DFT results

PBEsol gives hexagonal close-packed Ru a mass density of 12.62 g/cc, an average nearest-neighbor distance of 2.629 Å, a cell length a of 2.691 Å, a c of 4.241 Å and an average distance from the Ru site to its 12 nearest neighbors of 2.660 Å. When it is measured, the density is 12.41 g/cm³ (hcp, 298 K, uncertain) and a = 2.7, c = 4.28 Å (hcp). rev-vdW-DF2 predicts that CuGeAl2Se5 in P3m1 has a mass density of 5.263 g/cc, an average nearest-neighbor distance of 2.563 Å, a cell length a of 3.713 Å, a c of 15.45 Å and a mean radius of the first coordination shell around the selenium site of 2.647 Å. PBEsol predicts that 6H-SiC has a mass density of 3.204 g/cc, an average nearest-neighbor distance of 1.889 Å, a cell length a of 3.084 Å, a c of 15.13 Å and a smallest separation between any silicon atom and another atom of 1.888 Å. Measurements on it find a density of 3210 kg/m³ (6H, 300 K) and a = 3.08, c = 15.12 Å (6H, 298 K). PBE gives Cu5In3O4 in Pm (4.5 GPa) a mass density of 6.705 g/cc, an average nearest-neighbor distance of 1.964 Å, a minimum first-shell distance around Cu of 1.831 Å, a maximum first-shell bond length around copper of 1.951 Å and a volumetric strain of -14.52 %. PBE gives CrNb2ZrN4 in Cm a mass density of 7.405 g/cc, an average nearest-neighbor distance of 2.158 Å, a cell length a of 12.40 Å, a unit-cell parameter b of 2.986 Å, a c of 5.118 Å and a β (conventional cell) of 114.3 degrees. rev-vdW-DF2 predicts that MnSbTe3 in C2/m has a mass density of 6.382 g/cc, an average nearest-neighbor distance of 2.727 Å, a cell length a of 7.313 Å, a unit-cell parameter b of 12.37 Å, a c of 6.763 Å and a β (conventional cell) of 107.8 degrees. PBEsol gives SnHfO4 in P4/mmm a mass density of 9.261 g/cc, an average nearest-neighbor distance of 2.187 Å, a cell length a of 3.578 Å, a c of 5.059 Å and an average distance from the Sn site to its 8 nearest neighbors of 2.197 Å. PBEsol gives Sn3S2Se in P-3m1 a mass density of 5.660 g/cc, an average nearest-neighbor distance of 2.894 Å, a cell length a of 4.103 Å, a c of 20.09 Å and an average distance from the Sn site to its 6 nearest neighbors of 2.901 Å. r2SCAN gives CdP2 in I4122 a mass density of 4.304 g/cc, an average nearest-neighbor distance of 2.344 Å, a cell length a of 7.750 Å, a c of 4.481 Å and an average distance from the P site to its 4 nearest neighbors of 2.417 Å. Experimentally, it has a = 7.683, c = 4.46 Å (X-ray diffraction). Experimentally, CdP2 (tetragonal) has a density of 4.19 g/cm³. PBEsol predicts that In2O3 in P-4m2 has a mass density of 6.557 g/cc, an average nearest-neighbor distance of 2.194 Å, a cell length a of 3.680 Å, a c of 5.193 Å and an average distance from the In site to its 6 nearest neighbors of 2.222 Å. In experiments on In2O3 (cubic, Ia-3), the density is 7.18 g/cm³ (298 K). PBE+D3(BJ) gives Al4NPAs2 in Pmm2 a mass density of 3.153 g/cc, an average nearest-neighbor distance of 2.123 Å, a cell length a of 3.717 Å, a unit-cell parameter b of 6.213 Å, a c of 6.904 Å and a mean radius of the first coordination shell around the aluminum site of 2.136 Å. r2SCAN predicts that CaZn3O4 in Pmm2 has a mass density of 4.782 g/cc, an average nearest-neighbor distance of 2.008 Å, a cell length a of 3.388 Å, a unit-cell parameter b of 6.874 Å and a c of 4.475 Å. PBE gives SnSrO2 in R3m a mass density of 5.093 g/cc, an average nearest-neighbor distance of 2.234 Å, a cell length a of 4.077 Å, a c of 16.20 Å and an average distance from the Sr site to its 3 nearest neighbors of 2.469 Å. PBE+D3(BJ) gives Bi5SbS6 in P3m1 a mass density of 7.116 g/cc, an average nearest-neighbor distance of 2.815 Å, a cell length a of 4.089 Å, a c of 21.90 Å and a mean radius of the first coordination shell around the sulfur site of 2.911 Å. PBEsol gives GaIn2BP4 in Pm a mass density of 4.508 g/cc, an average nearest-neighbor distance of 2.214 Å, a cell length a of 6.255 Å, a unit-cell parameter b of 3.776 Å, a c of 6.770 Å and a β (conventional cell) of 90.12 degrees. PBE predicts that InBPBi in Pmm2 has a mass density of 6.482 g/cc, an average nearest-neighbor distance of 2.253 Å, a cell length a of 3.288 Å, a unit-cell parameter b of 4.134 Å, a c of 6.889 Å and an average distance from the B site to its 4 nearest neighbors of 2.222 Å.